Computed values

According to optB88-vdW, gray As has an elastic stiffness coefficient c33 of 27.8 GPa, an elastic stiffness coefficient c44 of 30.3 GPa and an elastic stiffness coefficient c66 of 39.0 GPa. Experiment gives it a C33 of 58.7 GPa (single crystal, ultrasonic pulse echo), a C44 of 22.6 GPa (α-As) and a C66 of 50 GPa (single crystal, ultrasonic pulse echo).
According to HSE06+D3, perovskite KCuF3 in I4/mcm has a volume of 13.3 Å³ per atom. Measurements on it find a volume of 13.48 Å³/atom (diffraction).
According to DFT (PBEsol), HgCl in I4/mmm (remark: without LO-TO splitting) has a highest Γ-point phonon frequency of 270 cm⁻¹. In experiments on it, the highest zone-centre phonon is 279 cm⁻¹ (Raman and infrared spectroscopy).
According to rVV10, CeIn3 in Pm-3m has a volume of 26.8 Å³ per atom. Experimentally, CeIn3 (Pm-3m) has a volume of 25.80 Å³/atom (diffraction).
At the vdW-DF3-opt2 level, Bi12GeO20 in I23 shows an a-axis lattice constant of 10.174 Å. Experimentally, it has a = 10.146 Å (body-centred cubic).
At the DFT (PBE) level, TlGaTe2 in I4/mcm shows a calculated band-gap energy of 0.54 eV. In the lab, it shows a band gap of 0.84 eV (thermal gap from electrical transport).
According to r2SCAN+D3, NaBaP3O9 in P2_12_12_1 has a volume of 13.8 Å³ per atom. In the lab, it shows a volume of 14.02 Å³/atom (diffraction).
According to RPBE, alpha-GeTe in R3m has an enthalpy of formation of -0.07 eV per atom. In experiments on GeTe (R3m), the formation enthalpy is -7.8 kcal/mol (298 K).
According to DFT (r2SCAN), wurtzstannite Cu2CdGeS4 has an a-axis lattice constant of 7.707 Å, a lattice parameter b of 6.545 Å and a unit cell dimension c of 6.299 Å. Experimentally, it has a = 7.692, b = 6.555, c = 6.299 Å (diffraction, on the paper's own axes).
According to vdW-DF2, Tl2S in R3 (remark: it relaxed far from the starting structure) has an enthalpy of formation of -0.48 eV per atom. As measured, Tl2S (R-3) has a formation enthalpy of -97.1 kJ/mol (298 K).
At the G₀W₀@HSE06 level, Ba2YInTe5 in Cmc2_1 (geometry: r2SCAN-rVV10) shows a calculated Eg^dir of 1.90 eV. Measurements on Ba2YInTe5 (Cmc21) find a band gap of 1.36 eV (powder, diffuse reflectance).
At the PBEsol, harmonic, on the crystal relaxed again in that level, O3-LiCoO2 (remark: without LO-TO splitting) shows a highest Γ-point phonon frequency of 585 cm⁻¹. As measured, it has a highest zone-centre phonon of 595 cm⁻¹ (rhombohedral layered, Raman spectroscopy).